First-principles data

| Crystal | Symmetry | System | Method | Remark | Result | expt. |
|---|---|---|---|---|---|---|
| Cs3Al3OSe4S | P21/c | (100) surface | DFT-r2SCAN | - | surface energy per unit area 0.10 J/m² | - |
| MoSiV2(201) | P4_2/mmc, No. 131 | - | DFT-r2SCAN | - | surface energy per unit area 2.84 J/m² | - |
| SnGe4Si3 | I-42m | temperature: 300 | Boltzmann equation in r2SCAN | - | lattice thermal conductivity (κxx + κyy + κzz)/3 at 300 K in r2SCAN 38.1 W m-1 K-1; r2SCAN BTE phonon thermal conductivity κph in the direction of poorest heat conduction at 300 K 32.45 W m-1 K-1; ratio of maximum to minimum directional lattice thermal conductivity at 300 K from the Boltzmann transport equation with the r2SCAN functional 1.26; average phonon broadening relative to mode frequency at 300 K from the BTE with the r2SCAN functional 0.28 %; fraction of the phonon thermal conductivity carried by interband tunneling at 300 K (r2SCAN BTE) 0.24 % | - |
| Mg8S13Se2 | P1, No. 1 | temperature: 300 | Boltzmann equation in PET-MAD, on a structure that the potential relaxed and DFT didn't | - | average κL at 300 K (MLIP, BTE) 0.94 W m-1 K-1; BTE-calculated κ_latt in the direction of easiest heat flow at 300 K (ML interatomic potential) 0.97 W m-1 K-1; min. principal κL (300 K, BTE, MLIP) 0.91 W m-1 K-1; κph anisotropy ratio (max/min, 300 K, MLFF + BTE) 1.06; average lattice thermal conductivity without isotope scattering at 300 K from the Boltzmann transport equation with a machine-learned interatomic potential 0.94 W m-1 K-1; average phonon linewidth-to-frequency ratio at 300 K from the Boltzmann transport equation with a machine-learned interatomic potential 6.68 % | - |
| Cl3F5TeTi | Cm, No. 8 | - | r2SCAN+D3 | - | bulk modulus B 19 GPa | - |
| GeO2 (germanium(IV) oxide) | P-31m, No. 162 | - | DFT-HSE06 | - | computed band gap 3.21 eV | GeO2 (rutile, P42/mnm): band gap 4.68 eV |
| MgCrCo2P2 | P21/m | double counting: fixed, bands: r2scan, kelvin: 600 | r2SCAN+DMFT at 600 K with a fixed double counting, paramagnetic, with an assumed rate for phonons | - | dc resistivity ρ at T = 600 K (DMFT) 236 μΩ·cm | - |
| Sn4SbPTe4 | C2/m | (001) surface | DFT-r2SCAN | - | surface energy per unit area 0.21 J/m² | - |
| Hf2O7RbTa | Pnma, No. 62 | - | r2SCANh | - | high-frequency dielectric constant 3.33; min. optical phonon freq. (Γ point) 13 cm^-1; maximum zone-center phonon frequency with LO-TO splitting 967 cm^-1 | - |
| LiO4Ti3 | C2/m, No. 12 | - | DFT-r2SCAN | - | cell volume per atom 9.2 Å^3/atom | - |
| NORe3 | R-3m, No. 166 | - | DFT-r2SCAN | - | net magnetic moment μ 0.00 μ_B/atom | - |
| Bi2Ti2O7 (bismuth pyrotitanate) | Ima2, No. 46 | - | r2SCANh | without LO-TO splitting | highest optical phonon frequency at Γ 772 cm^-1 | - |
| Li5Si3 | R-3m, No. 166 | - | DFT-r2SCAN | - | net magnetic moment μ 0.00 μ_B/atom | - |
| AlAs2Cs2IZn | I-4m2, No. 119 | - | DFT-r2SCAN | - | theoretical density 4.77 g/cm3; ΔE vs. competing phases 26 meV per atom; cohesive energy 2.86 eV/atom | - |
| BO3W | R-3c, No. 167 | - | r2SCAN+U | - | ΔEf -2.18 eV/atom | - |
| hexagonal dilithium peroxide | - | - | DFT-HSE06 | - | computed band gap 4.45 eV | optical gap 3.0 eV (powder, 295 K, UV/Vis diffuse reflectance) |
| Mn4Ni3As4 | P-43m | - | DFT-PBEsol | - | lowest principal resistivity ρ_min at 300 K (phonon scattering only) 37.90 μΩ·cm; mean spin polarisation of the phonon-limited current 47 %; magnitude of the mean phonon-limited current spin polarization 47 %; highest spin polarisation of the phonon-limited conductivity along any direction 47 % | - |
| N2O2S4 | P-1, No. 2 | - | r2SCAN+rVV10 | - | theoretical density 2.16 g/cm3; ΔE vs. competing phases 298 meV per atom; cohesive energy 3.56 eV/atom | - |
| LaO3Sr2 | R-3m, No. 166 | - | r2SCAN+rVV10 | - | mean absorption cross section per unit volume of a small sphere in water at wavelengths from 400 to 700 nm 4.8 μm² per μm³ | - |
| BiLu7Mo4O24(21-1) | P2, No. 3 | - | r2SCAN+U | - | surface energy per unit area 0.92 J/m² | - |
| Pb5Te | Imm2 | - | DFT-r2SCAN | - | net magnetic moment μ 0.00 μ_B/atom | - |
| ScSe2Te2Y | P2_1/c, No. 14 | - | DFT-r2SCAN | - | net magnetic moment μ 0.00 μ_B/atom | - |
| O11Ti3V2 | C2/c, No. 15 | gap: HSE06, wavelength: 248, period: 100, width: 30, height: 150 | an index that was given by hand | with an index that was given by hand | transmittance of the wire-grid polariser at a wavelength of 248 nm 41 %; refractive index n of the film at 248 nm 2.77; thin-film extinction coefficient (k) at λ = 248 nm 1.61 | - |
| B2O6SrZr | R-3, No. 148 | - | DFT-r2SCAN | - | shear elastic modulus 48 GPa; E 127 GPa | - |